First-principles data

(010)-oriented Rb2PdO2 surface in Cmc2_1, No. 36, 5.6 Å film
functional: DFT (PBEsol)
specific surface energy: 0.34 J m-2

(100)-oriented TiTa surface in Cmmm, No. 65, 4.6 Å film
functional: HSE06 hybrid DFT
calculated E_gap: 0.00 eV

Al3GaSe3S2 in Cm, No. 8
functional: r2SCAN meta-GGA
mean density of states in a window of roughly ±0.4 eV centred on E_F: 0.179 states/eV per atom

Fe2RuNi2Cu in C2, No. 5
functional: HSE06 hybrid DFT
mean density of states in a window of roughly ±0.4 eV centred on E_F: 0.420 states/eV per atom
spin polarization around the Fermi energy: -16.07 %
max. atomic spin moment m_s: 3.370 μB

Sn2GeSiO8 in Imm2, neutral F interstitial, 36-atom cell, from the pure elements
functional: SevenNet-0 (machine-learned potential)
formation enthalpy: 0.70 eV

MgPd4As2 in P1, neutral As vacancy (site 2 of 4), 28-atom cell, from the pure elements
functional: HSE06 hybrid DFT
remark: doubtful: it includes the strain energy of another functional's geometry
formation enthalpy: 1.48 eV

Ru3CuAl4 in Pmmm, No. 47, Va_{Ru}^{×} (14-fold site), 32-atom cell
functional: DFT-LDA
mean density of states in a window of roughly ±0.4 eV centred on E_F: 0.368 states/eV per atom

AuIn2 in Fm-3m, No. 225
functional: PET-OMat-S (machine-learned potential)
mean atomic volume: 24.5 A^3/atom
experiment: volume = 22.91 Å³/atom (diffraction)